Computed values

Formula; Symmetry; Case; Theory; Remark; Result; measured
VAl3O6; R3; -3% isotropic strain within the (0001) plane; PBE; doubtful; energy relative to the unstrained structure 26.25 meV per atom; -
TaNbO5; Pmm2; +1% isotropic strain within the (100) plane; PBE; -; V/N 14.4 Å3/atom; -
Ruddlesden–Popper Ba3Zr2O7; -; -; PBEsol; -; "cell length a 4.189 Å; lattice constant c 21.78 Å; volumetric mass density 6.139 g/cm³; nearest-neighbor distance averaged over all atoms 2.257 Å; shortest O–neighbor distance in the first coordination shell 2.087 Å; maximum first-shell O–neighbour separation r_max 2.119 Å"; -
RbF; P6_3/mmc; -; PET-MAD-S 1.6 (machine-learned potential); -; frequency of the lowest Γ-point optical mode (negative values denote imaginary frequencies) 63.55 cm⁻¹; -
LaAlGa2O6; R3; -; LDA (VWN); -; orientationally averaged effective hole mass (harmonic average) 1.938 m_0; -
MgNb2O6; P4_2/mnm; -; RPBE; doubtful: it includes the strain energy of another functional's geometry; enthalpy of formation -2.57 eV/atom; MgNb2O6 (Pbcn): formation enthalpy -2576 kJ/mol (powder, DSC heat of reaction of MgO with Nb2O5)
CdAs2; I4_122; -; PW91; without LO-TO splitting; highest-frequency Γ mode without LO–TO splitting 252 cm⁻¹; -
Bi2Al2As3Br3; -; 2D slab; optB86b-vdW; -; calculated electronic band gap 0.92 eV; -